Computed values

r2SCAN predicts that a thin (001)-oriented layer of FeCoNi (slab thickness of about 11 Å, indexed in the ordered cell, Fe atoms nearest the surface replaced with Cu) has a magnetic moment per atom of 1.44 μ_B/atom.
HISS gives the point defect Ag_Pd (next to 2 Cu, 2 In and 8 Pd) in Pd6CuIn (space group #123) (1 out of 24) a near-Fermi-level density of states (DOS, window half-width ≈ 0.4 eV) of 0.488 states/eV per atom.
PBEsol gives the neutral point defect V_Sb (site 4 of 4) in InGa4AlSb6 (space group #8) (pure-element reservoirs, 36-atom supercell) (remark: doubtful) an E_f of 2.35 eV.
PBEsol predicts that Ta3Mo(010) (space group #11) (6.9 Å thick) has a surface energy γ of 2.82 J m⁻².
MS0 gives the (010) surface of Cs2TlSb (space group P21/m) (7.1 Å film) a CBM depth below vacuum of 1.76 eV.
r2SCAN gives CrZn4(110) (space group #87) (8.4 Å thick) (remark: doubtful) a spin polarisation in the vicinity of the Fermi level of -24.81 %.
MACE-MPA-0 (machine-learned potential) predicts that a neutral Sr vacancy in SrCaNI (space group P-6m2) (32-atom cell, from the pure elements) has an E_f of 2.16 eV.
When CdZn3Se4 (alloy, F-43m) is measured, the band gap is 2.46 eV (film, 15 K, photoluminescence). PBEsol gives the point defect Ga_Cd in CdZn3Se4 (space group #8) (1 out of 4) a computed max. energy gap near E_F of 0.753 eV and a computed energy gap between occupied and unoccupied states of 0.000 eV.
r2SCAN gives MgZn3S3Se (space group #156) a computed smallest valence-to-conduction band gap at the same k-point of 2.243 eV.
In experiments on MnCo2Sn (Fm-3m), the ordered moment is 4 μB (L2_1, for Mn). PBEsol predicts that Heusler MnCo2Sn has a near-Fermi-level density of states (DOS, window half-width ≈ 0.4 eV) of 0.441 states/eV per atom and a largest local spin magnetic moment μ_spin of 3.146 μB.
r2SCAN gives MgTl2Cl4 (space group #12) an effective mass of electrons of 0.78 m_0.
PBEsol gives a 2D form of GeP (germanium phosphide) (space group #160) (thickness of 3 layers) (remark: doubtful) a CBM depth below vacuum of 4.72 eV.